Calculated properties

compound	symmetry	case	functional	remark	result	experiment
K2NiF4-type Sr₂VO₄	-	Na_{V} defect, on 1 of 5 sublattice sites	PBEsol	doubtful	energy of substitution 3.3 eV	-
BaPd₂P	I4₁/amd	Zn_{Pd} defect, on 1 of 16 sublattice sites	PBEsol	-	density of electronic states g(E) within roughly 0.4 eV on either side of the Fermi level 0.323 states/eV per atom	-
GaAl₄PAs₄	P1	S_{As} defect (site 4 of 4), on 1 of 12 sublattice sites	r2SCAN	doubtful	energy of substitution 0.3 eV	-
LiBaBi(100) slab	P4/nmm	14.9 Å slab	PBEsol	-	valence band maximum below the vacuum level 2.8 eV	-
SrRuCuO₅	C2/c	-	r2SCAN	-	a 6.424 angstrom; lattice constant b 9.259 angstrom; unit cell dimension c 7.196 angstrom	-
CdHg₂Zn₂Se₅	Imm2	-	Stillinger-Weber (force field)	-	frequency of the lowest Γ-point optical mode (negative values denote imaginary frequencies) 41.17 1/cm	-
barium manganese arsenide	I4/mmm	Sr_{Ba} defect, on 1 of 5 sublattice sites	PBEsol	-	energy of substitution 0.3 eV	-
cubic Laves phase CaRh₂	-	Mg_{Ca} defect, on 1 of 8 sublattice sites	r2SCAN	-	density of electronic states g(E) within roughly 0.4 eV on either side of the Fermi level 0.860 states/eV per atom	-
PbCd₃S₄(010) slab	Cm	8.4 Å slab	r2SCAN	-	valence band maximum below the vacuum level 5.5 eV	-
Ag₂GeS₂Te	Imm2	-	vdW-DF2	doubtful: the gap is so narrow that the bands may be crossed or inverted	theoretical Eg 0.0 eV	-
SrGaAlSe₄	P4/nbm	-	HSE06	-	theoretical Eg 2.8 eV	-
trigonal tellurium	P3₁21	neutral Liᵢ defect, 27 atoms per supercell, pure elements as reference	PBEsol	doubtful	energy of formation -0.7 eV	-
Al2TeSe4	I4/m	(100) surface, 11.2 Å film	r2SCAN	-	valence band maximum below the vacuum level 6.1 eV	-
InTe	Fm-3m	Bi substituting for In, 1 in 16	MS-PBEl	-	density of electronic states g(E) within roughly 0.4 eV on either side of the Fermi level 0.445 states/eV per atom	-
La₄InTe₃	I4/mmm	-	PBEsol	-	bulk elastic modulus 57 GPa	-
Co₄NiAl₅	P4/mmm	-	PBEsol	-	stiffness matrix element C33 224.2 GPa; stiffness matrix element C44 148.7 GPa; Poisson's ratio (Hill) 0.281; longitudinal acoustic velocity (polycrystalline average) 7.121 km/s; shear sound speed (polycrystalline) 3.933 km/s; Debye temperature derived from elastic moduli 580.4 K	-
Hf₃CoSi₃	C2/m	Ge_{Si} defect (next to 3 Co, 5 Hf and 1 Si), on 1 of 18 sublattice sites	vdW-DF2	-	density of electronic states g(E) within roughly 0.4 eV on either side of the Fermi level 0.515 states/eV per atom	-
ordered Sc₀.₂Al₀.₈N	Immm	-	DD-RSH-CAM	-	theoretical Eg 3.8 eV	Sc0.2Al0.8N (alloy, P63mc): band gap 5.0 eV (film, absorption edge from spectroscopic ellipsometry)
La₄Au₂Ag₃(101̄0) slab	P3̄m1	8.8 Å slab	HSE06	-	density of electronic states g(E) within roughly 0.2 eV on either side of the Fermi level 0.664 states/eV per atom	-
SrFeO₆I(112̄0) slab	P312	7.8 Å slab	HISS	not the ground state	valence band maximum below the vacuum level 7.5 eV	-
Ta₂WVS₈	P3m1	P_{S} defect (site 6 of 8), on 1 of 24 sublattice sites	rVV10	-	energy of substitution 1.8 eV	-
Ti6PtTe2	P-62m	-	HSE06	-	density of electronic states g(E) within roughly 0.2 eV on either side of the Fermi level 0.405 states/eV per atom	-
Hf₂Ta₃Si₄	P2₁/c	neutral V_{Si} defect (next to 4 Hf, 1 Si and 4 Ta), 36 atoms per supercell, pure elements as reference	PET-MAD-S 1.6 (machine-learned potential)	-	energy of formation 2.7 eV	-
Ag₃PSe₄	I4̄2m	-	rMGGAC	doubtful	directional harmonic mean hole mass ⟨1/mh*⟩⁻¹ 0.792 mₑ	-
ordered InTe₀.₅S₂.₅	P1	-	PBEsol	-	bulk elastic modulus 19 GPa	-
V₇Mo₂(001) slab	C2/m	8.5 Å slab	PBEsol	-	WF 3.8 eV	-
TiNbW4N6	Pmm2	C substituting for N (site 1 of 4), 1 in 12	PBEsol	-	energy of substitution 0.6 eV	-
Ti₃MoCo₂Si₃	Amm2	-	r²SCAN+rVV10	-	density of electronic states g(E) within roughly 0.4 eV on either side of the Fermi level 0.524 states/eV per atom	-
NaSO2	P2/c	(001) surface, 14.4 Å film	PBEsol	-	WF 3.9 eV	-
iron(II) niobate(001) slab	C2/m	17.9 Å slab	LDA+U	-	theoretical Eg 1.4 eV	bulk FeNb2O6 (columbite, Pbcn): optical gap 2.08 eV (Fe2+ to Nb5+ charge-transfer transition)
ScGa	Cmcm	(100) surface, 15.8 Å film	OFR2	-	density of electronic states g(E) within roughly 0.2 eV on either side of the Fermi level 0.905 states/eV per atom	-
cubic perovskite BaFeO₃	-	Al_{Fe} defect, on 1 of 7 sublattice sites	PBEsol	-	energy of substitution -3.3 eV	-